[r²SCAN] Ga₃Ni₆VTa₂ in Cmcm, orthorhombic: cell volume per atom = 13.1 Å³ per atom
[r2SCAN+rVV10] MgBa₃Te₄ in P2₁/m, monoclinic: net spin moment = 0.00 μ_B/atom
[r2SCAN+rVV10] SnTlPm₃Ca₃N₂ in R3̄m, rhombohedral (remark: 4f moments left out): net spin moment = 0.00 μ_B/atom
[r²SCAN] MoZn₃O₆ in P1, triclinic: crystallographic density D_x = 5.52 g/cm3, ΔE vs. competing phases = 53 meV/atom, E_coh per atom = 4.50 eV/atom
[HSE] indium monosulfide (InS) in Pnnm, orthorhombic: computed E_g (direct) = 2.54 eV, computed E_g (with SOC) = 2.21 eV [observed: smallest direct gap = 2.58 eV (orthorhombic, single crystal, 10 K, optical absorption), band gap = 1.9 eV (orthorhombic)]
[r²SCAN] VTiNd₂O₆ in P2₁/c, monoclinic: formation enthalpy = -3.40 eV/atom
[r2SCAN+rVV10] BiIn₂BaSb in Pnma, orthorhombic: formation enthalpy = -0.62 eV/atom
[r²SCAN] Ru₃H in P6₃22, hexagonal: bulk modulus K = 324 GPa
[r²SCAN] RuCa₂O₅ in P2₁2₁2₁, orthorhombic: formation enthalpy = -2.17 eV/atom
[r²SCAN] Zr₂Fe₃NaO₉ in P3̄c1, trigonal: formation enthalpy = -2.51 eV/atom
[r2SCAN+DMFT at 600 K with a fixed double counting, paramagnetic] Mo2CrSi2 in P4/mbm, double counting: fixed, bands: r2scan, kelvin: 600: DMFT bandgap E_g in the PM phase = 0.0 eV, largest long-lived local moment of the paramagnet along a single axis from dynamical mean-field theory = 2.44 Bohr magnetons, maximum instantaneous local moment along a single axis (DMFT) = 3.00 Bohr magnetons
[r²SCAN] Re₄BaO₁₂ in Im3̄m, cubic: elastic shear modulus = 138.8 GPa, tensile modulus = 351 GPa
[the learned potential PET-MAD, at its own relaxed structure and not DFT's] HfGeAs₂ in P2₁/m, monoclinic: mean atomic volume of the MLFF-optimized structure = 19.70 Å³ per atom, formation energy ΔE_f with structures relaxed and evaluated by a machine-learned interatomic potential = -0.488 eV/atom, formation energy with respect to competing phases, with relaxations and energies from the same ML interatomic potential = 123 meV/atom
[r²SCAN] FeCoPt2 in P4/mmm: elastic shear modulus = 93 GPa, tensile modulus = 246 GPa
[r²SCAN] TaB6 in P3m1: cell volume per atom = 8.6 Å³ per atom
[r2SCAN+U] Cr₂O₃H₃Cl₃ in Fdd2, orthorhombic (remark: the magnetic order is undecided): maximum magnetic moment on an individual atom = 2.47 Bohr magnetons, spontaneous magnetization = 0.45 T, ferromagnetic stabilization energy relative to the lowest competing magnetic order = 0.0 meV per magnetic atom
[r²SCAN] Rh₂Y₃Sb₃ in R3̄m, rhombohedral: cell volume per atom = 23.8 Å³ per atom
[GGA-PBEsol] ZnFe₈Nb₃ in P3m1, trigonal: bulk modulus K = 220 GPa
[r²SCAN] Ta₃InN₆ in Pna2₁, orthorhombic: crystallographic density D_x = 9.91 g/cm3, ΔE vs. competing phases = 116 meV/atom, E_coh per atom = 6.42 eV/atom
[r²SCAN] Sr3Cu2O4 in P4/mmm: cell volume per atom = 16.3 Å³ per atom
[r²SCAN] Ba3WInP4 in I4/mcm: formation enthalpy = -0.71 eV/atom
[r2SCAN+rVV10] α-hexacelsian (barium aluminosilicate): bulk modulus K = 93 GPa
[r2SCAN+rVV10] SbSiTe₄ in C2/m, monoclinic: computed E_gap = 0.00 eV
[r²SCAN] Zn₂CuO₃ in P4̄m2, tetragonal: net spin moment = 0.00 μ_B/atom